Computed values

Ca2Ni6SiC (R-3m) was studied in MACE-MPA-0 (machine-learned potential), where its average volume per atom equals 13.9 Å3/atom.
trigonal In6GaAlN8 (P3m1, No. 156) (+1.2% biaxial strain in the (0001) plane) was studied in GFN1-xTB (tight binding), where its average volume per atom equals 16.2 Å3/atom.
Within MACE-MPA-0 (machine-learned potential), Ta2MoPd9 (P4/mmm) (+2.4% biaxial strain in the (001) plane) is found to have an average volume per atom of 15.9 Å3/atom.
triclinic Hg2Zn3Se2STe2 (P1, No. 1) (Cm order with 46% unlike pairs) was studied in SevenNet-l3i5 (machine-learned potential), where its average volume per atom equals 27.8 Å3/atom.
Within PBEsol, YSc2ZnN (P4/mmm) is found to have an average volume per atom of 18.0 Å3/atom.
Within SevenNet-l3i5 (machine-learned potential), monoclinic TiPtO4 (P2/m, No. 10) is found to have an average volume per atom of 11.0 Å3/atom.
ThSi2-type yttrium disilicide (I41/amd, No. 141) (+2.4% biaxial strain in the (001) plane) was studied in r2SCAN, where its average volume per atom equals 19.3 Å3/atom. When unstrained YSi2 (P6/mmm) is measured, the volume is 17.53 Å³/atom (diffraction).
Within N12, tetragonal cesium tetrafluoromanganate(II) (I4/mmm, No. 139) is found to have an average volume per atom of 19.4 Å3/atom.
Within r2SCAN, LiMgAg2Au3 (C2) is found to have an average volume per atom of 18.4 Å3/atom.
tetragonal IrPt (I41/amd, No. 141) was studied in PET-OMAD-S (machine-learned potential), where its average volume per atom equals 14.5 Å3/atom.
nitronium nitrate (nitrogen pentoxide) (at 1 GPa) was studied in HSE06+D3, where its average volume per atom equals 11.5 Å3/atom. As measured, N2O5 (P63/mmc) at ambient pressure has a volume of 11.89 Å³/atom (diffraction).
Within HSE06, NpS (Fm-3m) (+2.4% biaxial strain in the (001) plane) (remark: doubtful: the cells may be in different spin or electronic states, so their differences needn't come from the stated change) is found to have an average volume per atom of 22.8 Å3/atom.